According to PBEsol, rhombohedral antimony(112̄0) (6.5 Å thick layer) has a γ_surf of 0.51 J m-2.
According to MACE-MPA-0+D3(BJ) (machine-learned potential), CaSn₃Se₄ (space group Pm3̄m, no. 221) has a Hill shear modulus of 20.45 GPa, an E_Hill of 54.46 GPa, a second-order elastic constant C11 of 120.1 GPa, a second-order elastic constant C12 of 20.91 GPa and a second-order elastic constant C44 of 10.19 GPa.
According to r2SCAN+rVV10, Ga₂AlN₃(112̄0) (space group P3m1, no. 156) (8.0 Å thick layer) (remark: doubtful: it includes the strain energy of another functional's geometry) has a γ_surf of 2.34 J m-2.
According to PBEsol, In2Ga3AlSb5As (space group Cm) has a mixing energy relative to In₂Ga₃AlAs₆ and In₂Ga₃AlSb₆ in the Cm structure of 17.03 meV per atom.
At the PBEsol level, WIrO₄(010) (space group Cmmm, no. 65) (6.7 Å thick layer) shows a workfunction of 5.56 eV.
At the PBE level, ZnTiO3 (space group C2/m) (remark: doubtful) shows an electron band mass of 1.10 m_e.
According to SevenNet-l3i5 (machine-learned potential), the (11-20) surface of MgCd3SSe3 (space group R3m) (8.5 Å film) has a γ_surf of 0.33 J m-2.
At the PBE level, the (101) surface of RhPb2 (space group I4/mcm) (8.9 Å film) shows a workfunction of 3.99 eV.
According to PBE, C substituting for N (next to 1 Al and 5 Ga) in Ga3AlN4 (space group Cmmm) (25% C) has a unit cell dimension a of 6.068 angstrom, a b lattice parameter of 8.605 angstrom, a c-axis length of 2.977 angstrom, a ⟨d⟩ from the doped site to its 6 NNs of 2.138 angstrom and a relative variation of the volume per atom of 3.036 %.
According to r²SCAN, a two-dimensional (2D) nanosheet of GeBi₂Te₄ (space group R3m, no. 160) (1L) has a computed electronic band gap of 0.64 eV. When bulk GeBi2Te4 (alloy, R-3m) is measured, the band gap is 0.18 eV (10 K, photon-energy-dependent ARPES).
According to HSE03, the (010) surface of Ga3AsN2 (space group Cmc21) (8.9 Å film) has a computed direct gap Eg,dir of 2.016 eV.
At the PBE+D3(BJ) level, the (11-20) surface of RbKCl2 (space group R-3m) (6.8 Å film) shows a computed direct gap Eg,dir of 4.070 eV.
At the rVV10 level, a two-dimensional (2D) nanosheet of Nb₂S₅ (space group Pmmn, no. 59) (2L) shows a cleavage energy Ecl of 0.30 J m-2.
According to PBE, Hf₂Zr₃N₅ (space group Immm, no. 71) has a computed electronic band gap of 0.00 eV.
At the PBE level, dicesium trisulfide(100) (space group Cmc2₁, no. 36) (11.7 Å thick layer) shows a computed electronic band gap of 1.45 eV.
At the r²SCAN level, GeSiC (space group C2/m, no. 12) shows a near-Fermi-level density of states (DOS, window half-width ≈ 0.2 eV) of 0.051 states/eV per atom.
At the PBE level, Zn substituting for Ga in GaAl3O6 (space group R3) (1 in 4) shows a net μ_spin per cell of 1 Bohr magnetons and a maximum atom-resolved spin moment of 0.108 Bohr magnetons.
According to PBEsol, Li₄BaN₂(110) (space group I4₁/amd, no. 141) (5.4 Å thick layer) has a γ_surf of 0.99 J m-2.
According to PBEsol, orthorhombic platinum silicide(100) (11.2 Å thick layer) has a γ_surf of 1.75 J m-2.
According to PBEsol, CsRb₃IrCuC₄ (space group P3m1, no. 156) has a heat of formation of 0.24 eV/atom.
At the PET-OMAD-S (machine-learned potential) level, the (11-20) surface of HgZnSe2 (space group P3m1) (8.3 Å film) shows a γ_surf of 0.19 J m-2.
According to vdW-DF-cx, L12 NbCo₃ has a near-Fermi-level density of states (DOS, window half-width ≈ 0.2 eV) of 1.008 states/eV per atom and an average vF of 2.660 10⁵ m/s.
At the r2SCAN+rVV10 level, AlGe₁₀Si (space group P1, no. 1) (close dopant pair) (remark: doubtful: it includes the strain energy of another functional's geometry) shows an energy change ΔE on forming the pair from isolated defects of 0.580 eV.
At the Stillinger-Weber (force field) level, ZnCd7S2Se2Te4 (space group Pm) shows a V/N of 29.2 Å³/atom.
At the LAK level, Ag₂LiCl₂Br(112̄0) (space group P3m1, no. 156) (3.8 Å thick layer) (remark: doubtful: it includes the strain energy of another functional's geometry) shows a γ_surf of 0.23 J m-2.
According to PBEsol, CuMnAs(100) (space group P4/nmm, no. 129) (7.1 Å thick layer) (remark: not the ground state) has a magnetization M of 1.04 μB per atom.
According to LDA, α-nickel(II) sulfide (space group P6₃/mmc, no. 194) has a near-Fermi-level density of states (DOS, window half-width ≈ 0.4 eV) of 0.690 states/eV per atom.
At the HSE06@PBE level, a neutral In-on-Ga antisite in In2GaP3 (space group P3m1) (24-atom cell) shows a computed largest eigenvalue gap in the neighborhood of the Fermi level of 1.477 eV and a computed energy gap between occupied and unoccupied states of 1.477 eV.
At the PBEsol level, Hf₄ZrN₅ (space group Cm, no. 8) shows a unit cell dimension a of 5.971 angstrom, a b lattice parameter of 3.448 angstrom and a c-axis length of 14.20 angstrom.
According to PW91, Y₃Sb₂P (space group Immm, no. 71) has a near-Fermi-level density of states (DOS, window half-width ≈ 0.4 eV) of 0.176 states/eV per atom.
At the WC level, the (001) surface of Ba2SnO4 (space group I4/mmm) (6.7 Å film) shows an EA of 0.64 eV.
According to rev-vdW-DF2, MgPbO2 (space group P4mm) has a unit cell dimension a of 3.992 angstrom, a c-axis length of 4.400 angstrom, a density of 6.239 g/cm^3, a mean nearest-neighbour distance of 2.104 angstrom and an average interlayer distance d of 4.400 angstrom.